Calculated properties

MACE-MPA-0 (machine-learned potential) run on rhombohedral Pb1 S1 Se1 Zn1 (R3m, #160) (remark: doubtful: it relaxed to a cell whose proportions differ from the given one's by over 8%; without LO-TO splitting) finished: highest phonon wavenumber at q = 0 (without LO–TO splitting) = 233 1/cm
GGA-PBE run on MgPb (P4/mmm), +3.6% biaxial strain in the (001) plane (remark: without LO-TO splitting) finished: highest phonon wavenumber at q = 0 (without LO–TO splitting) = 137 1/cm
DFT-LDA run on rhombohedral Cl2 I1 Li1 (R-3m, #166) (remark: without LO-TO splitting) finished: highest phonon wavenumber at q = 0 (without LO–TO splitting) = 443 1/cm
GGA-PBE run on cubic K1 Na1 Nb1 O6 Sb1 (F-43m, #216), under biaxial strain of +3% in the (110) plane, other dimensions fixed (remark: without LO-TO splitting) finished: highest phonon wavenumber at q = 0 (without LO–TO splitting) = 762 1/cm
GGA-PBEsol run on B1 N1, 2D slab, both in-plane lattice constants changed by +0.8% (remark: without LO-TO splitting) finished: highest phonon wavenumber at q = 0 (without LO–TO splitting) = 1322 1/cm
PET-OMat-S (machine-learned potential) run on tetragonal Nb1 P1 (I4_1md, #109), -3% equibiaxial strain in (110) (remark: without LO-TO splitting) finished: highest phonon wavenumber at q = 0 (without LO–TO splitting) = 428 1/cm [measured: unstrained Nb1 P1 (non-centrosymmetric body-centred tetragonal (NbAs type), I41md): highest zone-centre phonon = 389.2 cm⁻¹ (single crystal, 300 K, polarized micro-Raman)]
MACE-MPA-0 (machine-learned potential) run on trigonal ordered PbSe0.5Te0.5 (P3m1, #156) (remark: without LO-TO splitting) finished: highest phonon wavenumber at q = 0 (without LO–TO splitting) = 110 1/cm
MACE-MPA-0 (machine-learned potential) run on L10 PtPd (P4/mmm, #123) (remark: without LO-TO splitting) finished: highest phonon wavenumber at q = 0 (without LO–TO splitting) = 190 1/cm
PET-OMat-S (machine-learned potential) run on NbV (Pm-3m) (remark: without LO-TO splitting) finished: highest phonon wavenumber at q = 0 (without LO–TO splitting) = 233 1/cm
PET-MAD-S 1.6 (machine-learned potential) run on tetragonal ordered Cd0.5Zn0.5O (P-4m2, #115), +2.4% equibiaxial strain in (001) (remark: without LO-TO splitting) finished: highest phonon wavenumber at q = 0 (without LO–TO splitting) = 483 1/cm
GFN1-xTB (tight binding) run on Mo3 S4 Se2, 2D slab, both in-plane lattice constants changed by +1% (remark: without LO-TO splitting) finished: highest phonon wavenumber at q = 0 (without LO–TO splitting) = 384 1/cm
PET-OMat-S (machine-learned potential) run on orthorhombic Ba2 Br3 Fe4 P3 (Amm2, #38) (remark: without LO-TO splitting) finished: highest phonon wavenumber at q = 0 (without LO–TO splitting) = 366 1/cm